Simulation summary

When Al1 Ga3 N3 P1 [#8] is calculated with PBEsol, the volume per atom is 13.1 Å³/atom.

We ran PET-OMat-S (machine-learned potential) on ordered Ga0.5Al0.5As [#156] and found that its volume per atom is 23.7 Å³/atom.

When S2 Sn1 Zn1 [#166] is calculated with WC, the volume per atom is 19.8 Å³/atom.

We ran PBE on Co1 Pd1 Si2 [#26] and found that its volume per atom is 13.3 Å³/atom.

When S5 Se5 Sn3 Ti2 [#156] (ε_biax = +1.5% in the (0001) plane) is calculated with PET-OMAD-S+D3(BJ) (machine-learned potential), the volume per atom is 21.2 Å³/atom.

Measurements on Ni2MgSn (Fm-3m) find a volume of 14.17 Å³/atom (diffraction). We ran PBE on Heusler Ni2MgSn and found that its volume per atom is 14.8 Å³/atom.

When Al1 In2 N5 Y2 [#44] is calculated with PET-MAD-S 1.6 (machine-learned potential), the volume per atom is 12.6 Å³/atom.

We ran PBE on ordered Sc0.25In0.5Ga0.25N [#65] (ε_biax = +1.2% in the (001) plane) and found that its volume per atom is 12.2 Å³/atom.

When CsCl-type CoTi is calculated with SevenNet-l3i5 (machine-learned potential), the volume per atom is 13.2 Å³/atom.

When Ga2PAs [P3m1] (+0.8% uniaxial strain along [0001]) is calculated with LDA, the volume per atom is 20.9 Å³/atom.

We ran PBEsol on Hf1 N3 W2 [#164] and found that its volume per atom is 10.4 Å³/atom.

Measurements on unstrained FeP (Pnma) find a volume of 11.80 Å³/atom (diffraction). When MnP-type iron monophosphide [#62] (ε_biax = -1% in the (001) plane) is calculated with PBE, the volume per atom is 11.2 Å³/atom.

We ran PBEsol on ordered TiTa0.5Nb0.5Ru2 [#123] (ε_biax = +2.4% in the (001) plane) and found that its volume per atom is 15.0 Å³/atom.

When ordered W0.6Mo0.4 [#69] (ε_biax = -3% in the (001) plane) is calculated with PBEsol, the volume per atom is 15.0 Å³/atom.

When HfTi3O8 [C2/m] (-2% biaxial strain in the (100) plane) is calculated with PET-MAD-S 1.6 (machine-learned potential), the volume per atom is 10.8 Å³/atom.

When ordered PbS0.5Se0.5 [#166] (pressure: 3 GPa) is calculated with PET-OMat-S (machine-learned potential), the volume per atom is 27.0 Å³/atom.

When Mg2TiSn3O10 [Cm] (+1.5% biaxial strain in the (001) plane) is calculated with MACE-MPA-0 (machine-learned potential), the volume per atom is 13.3 Å³/atom.

When defect chalcopyrite cadmium indium selenide [#82] is calculated with PBE, the volume per atom is 30.0 Å³/atom.

We ran LDA on Ge3 Pt1 Sr1 [#107] and found that its volume per atom is 19.7 Å³/atom.

We ran SevenNet-0 (machine-learned potential) on ordered HfGe0.5Si0.5O4 [#119] and found that its volume per atom is 11.4 Å³/atom.

When Pt3 Zn5 [#25] (ε_biax = -0.75% in the (001) plane) is calculated with MACE-MPA-0 (machine-learned potential), the volume per atom is 14.6 Å³/atom.

As measured, H2O (R-3) has a volume of 8.45 Å³/atom (diffraction). When H2O [P42nm] is calculated with rev-vdW-DF2, the volume per atom is 6.1 Å³/atom.

In experiments on SrTiO3 (Pm-3m), the volume is 11.91 Å³/atom (diffraction). We ran r2SCAN on SrTiO3 [R3m] and found that its volume per atom is 12.0 Å³/atom.

Experimentally, CuO (C2/c) has a volume of 10.13 Å³/atom (diffraction). When cupric oxide [#131] is calculated with r2SCAN, the volume per atom is 10.8 Å³/atom.

When Co1 Ni1 Si4 [#123] (ε_biax = -4.5% in the (001) plane) is calculated with PBE, the volume per atom is 12.6 Å³/atom.

Measurements on Ni3Sn2S2 (R-3m) find a volume of 16.19 Å³/atom (diffraction). We ran PBEsol on shandite-type Ni3Sn2S2 [R-3m] and found that its volume per atom is 15.8 Å³/atom.

When Nb (Im-3m) is measured, the volume is 18.56 Å³/atom (diffraction). When niobium [#229] is calculated with MACE-MPA-0 (machine-learned potential), the volume per atom is 18.2 Å³/atom.

When Bi1 Ge1 Sb1 Te4 [#12] (ε_biax = -2.4% in the (001) plane) is calculated with PBEsol, the volume per atom is 29.2 Å³/atom.

When Ru1 Si2 [#225] is calculated with r2SCAN+rVV10, the volume per atom is 14.9 Å³/atom.

We ran PET-OMat-S (machine-learned potential) on N3 P1 Si1 [#38] and found that its volume per atom is 11.0 Å³/atom.

We ran PBEsol on silver arsenide [#221] and found that its volume per atom is 17.0 Å³/atom.

Measurements on unstrained Cr1 O5 Pb2 (C2/m) find a volume of 15.86 Å³/atom (diffraction). We ran LDA on Cr1 O5 Pb2 [#12] (uniaxial [100] strain of -0.8%) and found that its volume per atom is 15.1 Å³/atom.